DFT results

Formula; Symmetry; Case; Functional; Remark; Result; experimental value
monoclinic RbMoO3Cl; P2_1/m; -; r²SCAN; -; "mass density 3.190 g/cm3; avg. NN distance rNN 2.229 angstrom; cell length a 6.283 angstrom; length of lattice vector b 3.832 angstrom; lattice parameter c 11.88 angstrom; β (conventional cell) 105.3 deg"; -
orthorhombic ZrSn5Ga2O2; Amm2; -; r²SCAN; -; "mass density 6.893 g/cm3; avg. NN distance rNN 2.529 angstrom; cell length a 8.874 angstrom; length of lattice vector b 4.425 angstrom; lattice parameter c 10.51 angstrom; average of the 2 shortest interatomic distances from the Sn site 2.678 angstrom"; -
Ba3SrNi2P2O12; P-4m2; -; r²SCAN; -; "mass density 6.129 g/cm3; avg. NN distance rNN 1.950 angstrom; cell length a 5.371 angstrom; lattice parameter c 8.181 angstrom; average of the 6 shortest interatomic distances from the P site 1.734 angstrom"; -
Co3PdPt2; Amm2; spins alternating (010) planes; GGA-PBEsol; -; "mass density 14.47 g/cm3; avg. NN distance rNN 2.584 angstrom"; -
monoclinic C6H5NTe3; P2_1/m; pressure: 1 GPa; r2SCAN+D3(BJ); -; "mass density 3.786 g/cm3; avg. NN distance rNN 1.363 angstrom; average Te-site bond length (first coordination sphere) 2.054 angstrom"; -
orthorhombic NbWNi2Rh2; Imm2; -; r²SCAN; -; "mass density 12.12 g/cm3; avg. NN distance rNN 2.523 angstrom; cell length a 4.707 angstrom; length of lattice vector b 5.085 angstrom; lattice parameter c 6.866 angstrom; average of the 6 shortest interatomic distances from the Ni site 2.410 angstrom"; -
tetragonal Co2NiPd; P4/nmm; -; GGA-PBEsol; -; "mass density 10.19 g/cm3; avg. NN distance rNN 2.461 angstrom; cell length a 2.560 angstrom; lattice parameter c 14.07 angstrom; average of the 12 shortest interatomic distances from the Ni site 2.493 angstrom"; -
triclinic C14H16As2S6; P-1; pressure: 4 GPa; r2SCAN+D3(BJ); -; "mass density 2.330 g/cm3; avg. NN distance rNN 1.292 angstrom; average As-site bond length (first coordination sphere) 1.498 angstrom"; -
rhombohedral SrBiFeZrO6; R3; -; HSE; not the ground state; "mass density 6.745 g/cm3; avg. NN distance rNN 2.087 angstrom; cell length a 5.685 angstrom; lattice parameter c 14.24 angstrom; average of the 6 shortest interatomic distances from the Zr site 2.103 angstrom"; -
Co2Ir6Ni; Fmmm; -; r²SCAN; -; "mass density 18.58 g/cm3; avg. NN distance rNN 2.604 angstrom; cell length a 3.796 angstrom; length of lattice vector b 10.98 angstrom; lattice parameter c 11.41 angstrom; average of the 12 shortest interatomic distances from the Ir site 2.663 angstrom"; -
Ti6CuRhPt4; Cmmm; -; r²SCAN; -; "mass density 11.40 g/cm3; avg. NN distance rNN 2.721 angstrom"; -
orthorhombic HfRuGe; Ima2; -; r²SCAN; -; "mass density 12.07 g/cm3; avg. NN distance rNN 2.598 angstrom; cell length a 7.447 angstrom; length of lattice vector b 11.59 angstrom; lattice parameter c 6.733 angstrom; shortest Ru nearest-neighbor distance 2.495 angstrom"; -
monoclinic InSbS2; C2/m; -; HSE; -; "mass density 4.668 g/cm3; avg. NN distance rNN 2.526 angstrom; cell length a 16.65 angstrom; length of lattice vector b 3.946 angstrom; lattice parameter c 6.524 angstrom; β (conventional cell) 93.15 deg"; -
1T-tantalum(IV) sulfide; P-3m1; -; r2SCAN+D3(BJ); -; "mass density 7.011 g/cm3; avg. NN distance rNN 2.465 angstrom; cell length a 3.364 angstrom; lattice parameter c 5.923 angstrom; shortest Ta nearest-neighbor distance 2.465 angstrom"; density = 7.16 g/cm³ (1s, x-ray), a = 3.36, c = 5.9 Å (1T, 298 K, powder X-ray diffraction)
tetragonal HfNi4Zn2Ge; P4/mmm; -; r²SCAN; -; "mass density 10.03 g/cm3; avg. NN distance rNN 2.513 angstrom; cell length a 4.113 angstrom; lattice parameter c 6.037 angstrom; average of the 14 shortest interatomic distances from the Ni site 2.721 angstrom"; -
monoclinic HfTaSnS6; Cm; -; rev-vdW-DF2; -; "mass density 5.702 g/cm3; avg. NN distance rNN 2.501 angstrom; cell length a 13.19 angstrom; length of lattice vector b 3.541 angstrom; lattice parameter c 8.604 angstrom; β (conventional cell) 103.7 deg"; -
monoclinic Sn2Pb3STe4; C2/m; -; r²SCAN; -; "mass density 7.244 g/cm3; avg. NN distance rNN 3.112 angstrom; cell length a 14.92 angstrom; length of lattice vector b 4.496 angstrom; lattice parameter c 10.99 angstrom; β (conventional cell) 119.4 deg"; -
hexagonal Au5Pt; P-62m; -; r²SCAN; -; "mass density 19.04 g/cm3; avg. NN distance rNN 2.841 angstrom; cell length a 4.960 angstrom; lattice parameter c 4.828 angstrom; average of the 12 shortest interatomic distances from the Au site 2.897 angstrom"; -
B7NP6; R3m; -; r²SCAN; -; "mass density 3.008 g/cm3; avg. NN distance rNN 1.877 angstrom; cell length a 3.136 angstrom; lattice parameter c 53.57 angstrom; average B-site bond length (first coordination sphere) 1.916 angstrom"; -
tetragonal ScZr4TiGe4; P4/m; -; r²SCAN; -; "mass density 6.534 g/cm3; avg. NN distance rNN 2.709 angstrom; cell length a 7.075 angstrom; lattice parameter c 3.799 angstrom; average of the 9 shortest interatomic distances from the Ge site 2.794 angstrom"; -
trigonal Ba3La6CoCu2; P-31m; ordered P-31m structure with 33% unlike-atom pairs; r²SCAN; -; "mass density 5.104 g/cm3; avg. NN distance rNN 3.192 angstrom; cell length a 7.341 angstrom; lattice parameter c 19.96 angstrom"; -
trigonal Cr4ZrSe8; P-3m1; ↑↓↑↓ spin stacking of (10-10) planes; GGA-PBEsol; -; "mass density 6.166 g/cm3; avg. NN distance rNN 2.508 angstrom"; -
hexagonal FeSn (iron monostannide); P6/mmm; -; GGA-PBEsol; -; "mass density 8.463 g/cm3; avg. NN distance rNN 2.621 angstrom; cell length a 5.209 angstrom; lattice parameter c 4.372 angstrom; average of the 6 shortest interatomic distances from the Sn site 2.637 angstrom"; a = 5.297 Å (hexagonal kagome (CoSn type))
tetragonal LaPtSn2Si; I4mm; -; r²SCAN; -; "mass density 8.668 g/cm3; avg. NN distance rNN 2.682 angstrom; cell length a 4.693 angstrom; lattice parameter c 10.43 angstrom; average of the 4 shortest interatomic distances from the Sn site 2.760 angstrom"; -